With RPBE, we obtain for the (010) surface of Y2Ru5B4 (Fmmm) an adsorption energy of H by RPBE of -0.96 eV, an adsorption energy of O by RPBE of -2.20 eV and an adsorption energy of H less that of O by RPBE of 1.24 eV.
Calculations on Rb6Ba3P4S16 (I-4c2) with an estimate of Eu²⁺'s light (r2SCAN+U ΔSCF and a learned potential's force constants) yield an estimated Stokes shift of Eu²⁺ of 0.32 eV and an estimated width of Eu²⁺'s emission band at 300 K of 224 meV.
Calculations on Dy-123 (Ba2DyCu3O6) with r2SCAN (remark: 4f moments left out) yield a magnetic moment of 0.00 μB per atom.
With PBEsol, we obtain for Si: silicon with 3 O added, structure bdfbb0 an energy from the start of -0.58 eV.
Calculations on phenakite-type lithium zinc vanadate with r2SCAN yield a magnetic moment of 0.00 μB per atom.
When RbLuSe2 (R-3m) is measured, the volume is 29.06 Å³/atom (153 K, diffraction). Calculations on RbLuSe2 (R-3m) with r2SCAN+rVV10 yield a volume of 29.1 Å³ per atom.
With r2SCAN, we obtain for MgAlBO4 (Pnma) a magnetic moment of 0.00 μB per atom.
Calculations on YZrRh2 (Pm-3m) with r2SCAN+rVV10 yield a density of 8.59 g/cm³, an energy above competing phases of 31 meV/atom, a cohesive energy of 6.32 eV/atom and a states at Fermi level of 0.71 per eV per atom.
With r2SCAN+rVV10, we obtain for PdSiI4 (I-4) a formation energy of -0.12 eV per atom.
With r2SCAN+rVV10, we obtain for Ti2TaNb (Immm) a volume of 17.6 Å³ per atom.
In experiments on BiSCl (Pnma), the band gap is 1.89 eV (experimental value quoted from Springer Materials). Calculations on BiSCl (P21/m) with HSE06 yield a computed least direct gap of 2.34 eV.
With r2SCAN, we obtain for a (01-12)-oriented surface of Ni2InGa2 (P-3m1) (spin polarization neglected) a surface energy of 1.28 J/m².
As measured, Pd3Pb (Pm-3m) has a density of 13.32 g/cm³ (zvyagintsevite). Calculations on L12 Pd3Pb with r2SCAN yield a density of 12.92 g/cm³, an energy above competing phases of -63 meV/atom, a cohesive energy of 4.08 eV/atom and a states at Fermi level of 0.17 per eV per atom.
With r2SCAN, we obtain for AgCuZnCl4 (Pc) a computed band gap of 1.66 eV.
When LiOH (P4/nmm) is measured, the formation enthalpy is -117.3 kcal/mol. With r2SCAN+rVV10, we obtain for lithium hydroxide (P4/nmm) a formation energy of -1.66 eV per atom.
Calculations on K2CoIrS4 (P2/m) with r2SCAN+rVV10 yield a density of 5.01 g/cm³, an energy above competing phases of 24 meV/atom and a cohesive energy of 4.19 eV/atom.